Crystal; Space group; Case; experimental value; Functional; Volume [Å³ per atom]
orthorhombic barium monogermanide; No. 63; -; volume = 32.45 Å³/atom (diffraction); r2SCAN+rVV10; 32.4
cubic Cs2F6IrNa; No. 225; -; -; r2SCAN+rVV10; 16.3
Ca5AuGa2; I4/mcm; -; -; r²SCAN; 28.5
orthorhombic Lu6Os3Y; No. 51; nonmagnetic calculation; -; r²SCAN; 24.1
orthorhombic AlAsBe2Se2; No. 44; -; -; r2SCAN+rVV10; 19.0
KLa2Ta3O11; P321; -; -; r²SCAN; 13.7
rhombohedral As2CdNa4; No. 166; -; -; HSE06; 28.7
tetragonal GeHfTe; No. 129; -; volume = 21.22 Å³/atom (diffraction); r²SCAN; 21.5
orthorhombic Br2FRb; No. 63; -; -; r2SCAN+rVV10; 28.5
PbYCuSe3; Cmcm; -; -; r²SCAN; 24.3
monoclinic C4N4S5Sc2; No. 12; -; -; LDA; 18.5
rhombohedral Au4K3Zn5; No. 160; -; -; r2SCAN+rVV10; 20.8
tetragonal FeLiS2; No. 122; -; -; r2SCAN+rVV10; 19.4
Ga2Si2O7; C2/m; -; -; HSE06; 10.4
orthorhombic Ag2Cl4KNa; No. 65; -; -; r²SCAN; 23.3
RbTlF2; Pmmn; -; -; r²SCAN; 21.8
schafarzikite-type zinc antimonite; -; -; volume = 15.28 Å³/atom (diffraction); r²SCAN; 15.6
trigonal O7Rb2Tl2V2; No. 164; -; -; r²SCAN; 18.8
monoclinic AuCs2NaS2; No. 12; -; -; r²SCAN; 33.9
orthorhombic Br3I2Li5; No. 36; -; -; r2SCAN+D4; 27.6
Tl2TiCl6; Fm-3m; -; -; r2SCAN+rVV10; 25.4
trigonal Br2CdGa2Ge2Te2; No. 164; -; -; r2SCAN+D4; 28.4
orthorhombic AsHfI; No. 59; -; -; HSE06+D3; 27.6
trigonal AsN2Th2; No. 164; -; -; r2SCAN+rVV10; 20.6